Simulation summary

C6H7N3OS (space group P21/c, #14), at 3 GPa by rVV10 => cell volume per atom 9.0 Å^3/atom; vs lab value: C6H7N3OS (P21/c) at ambient pressure: volume = 9.96 Å³/atom (294 K, diffraction)
Pb2SrSe3 (space group Immm, #71) by PBEsol => cell volume per atom 29.0 Å^3/atom
MgBa2SeO6 (space group Fm-3m, #225) by r2SCAN => cell volume per atom 12.6 Å^3/atom
Bi3SbO2S4 (space group Cm, #8), at 1.5 GPa by SevenNet-l3i5 (machine-learned potential) => cell volume per atom 22.1 Å^3/atom
Mg4Na2KCsP4 (space group I4mm, #107) by PBEsol => cell volume per atom 24.8 Å^3/atom
ZnPd3Y2Si4 (space group P-4m2, #115), ε_biax = -2% in the (001) plane by OFR2 => cell volume per atom 16.7 Å^3/atom
chalcopyrite SnZnN2 by r2SCAN => cell volume per atom 13.5 Å^3/atom
SrBaLiO6At (space group F-43m, #216) by HSE06 => cell volume per atom 13.8 Å^3/atom
C3H9ClSn (space group P21/m, #11) by SCAN+rVV10 => cell volume per atom 11.2 Å^3/atom
Ag4Pd4Mg (space group I4/mmm, #139), ε_biax = +3% in the (110) plane by EAM (force field) => cell volume per atom 16.7 Å^3/atom
Pb5BaO6 (space group C2/m, #12) by MACE-MPA-0 (machine-learned potential) => cell volume per atom 20.0 Å^3/atom
PtPdSi2 (space group P21/m), -1% biaxial strain in the (100) plane by optB88-vdW => cell volume per atom 15.4 Å^3/atom
Ti2Fe2Rh2InAl (space group P-4m2) by BEEF-vdW => cell volume per atom 14.2 Å^3/atom
Mg2CdZnTe4 (space group I-42m) by r2SCAN => cell volume per atom 32.7 Å^3/atom
MnBa2SeO6 (space group P4/mmm, #123) by r2SCAN+rVV10 (remark: not the ground state) => cell volume per atom 12.6 Å^3/atom
InB3N2P2 (space group Pmm2, #25), ε_biax = -1.5% in the (010) plane by r2SCAN+rVV10 => cell volume per atom 13.7 Å^3/atom
HgNaBr3 (space group Pm-3m, #221) by PET-MAD-S 1.6 (machine-learned potential) => cell volume per atom 33.6 Å^3/atom
SrPtP6 (space group C2/m) by PET-OMat-S (machine-learned potential) => cell volume per atom 22.4 Å^3/atom
FeKSe2 (space group C2/c, #15), ε_biax = +0.75% in the (001) plane by r2SCAN => cell volume per atom 28.4 Å^3/atom
ZnLaPS (space group R-3m, #166) by r2SCAN => cell volume per atom 23.3 Å^3/atom
SnVSe3Te (space group Pm, #6) by rev-vdW-DF2 => cell volume per atom 24.6 Å^3/atom
LuYN2 (space group P-3m1, #164), at 16 GPa by PBEsol => cell volume per atom 12.6 Å^3/atom
Sn2In3Ni4Sb (space group P3m1, #156) by PBEsol => cell volume per atom 18.3 Å^3/atom
CrNb5 (space group Cmmm, #65) by PBEsol => cell volume per atom 16.5 Å^3/atom